Computed values

NaMoO3 (Pm-3m); r²SCAN+U; volume 12 Å³/atom
h-MgO (P63/mmc); DFT-r2SCAN; volume 11 Å³/atom [measured: MgO (Fm-3m): volume = 9.34 Å³/atom (diffraction)]
PbGeO3 (P21/c); r²SCAN+rVV10; volume 16 Å³/atom [measured: PbGeO3 (R-3): volume = 17.08 Å³/atom (293 K, diffraction)]
Au1 S2 Sc1 (P6₃/mmc); r²SCAN+rVV10; volume 22 Å³/atom